- monoclinic ordered Ca2Mg0.5Cd0.5PAs (Cm, #8), +0.5% (001) biaxial strain: HSE06 hybrid DFT atomic volume 24.9 Å3/atom
- La4AlGa3O12 (P-1): PET-OMat-S (machine-learned potential) atomic volume 12.0 Å3/atom
- tetragonal Hf2InMn (P4/mmm, #123): AM05 atomic volume 18.3 Å3/atom
- rhombohedral ordered Mg0.5Zn0.5In2Se4 (R3m, #160): HSE06 hybrid DFT atomic volume 25.6 Å3/atom
- rhombohedral MgPbSSe (R-3m, #166), R3m ordered phase, 12% dissimilar pairs: SevenNet-0 (machine-learned potential) atomic volume 23.7 Å3/atom
- CrB-type BTa, +1% (001) biaxial strain: SOGGA atomic volume 11.2 Å3/atom; vs expt.: unstrained BTa (Cmcm): volume = 11.21 Å³/atom (diffraction)
- In5Ga3Te4Se4 (P3m1), at 6 GPa: r²SCAN+D3(BJ) atomic volume 26.6 Å3/atom
- Sn2LaTaO6 (R-3): r2SCAN meta-GGA atomic volume 15.4 Å3/atom
- NiIn5 (Pmma): GGA-PBEsol atomic volume 21.8 Å3/atom
- cubic AtHg (Fm-3m, #225): r2SCAN meta-GGA atomic volume 36.1 Å3/atom
- IrRh5Al8 (P2/m), +0.75% biaxial strain in the (001) plane: GGA-PBEsol atomic volume 14.8 Å3/atom
- NiPt3Te4 (Fmmm): GGA-PBEsol atomic volume 25.3 Å3/atom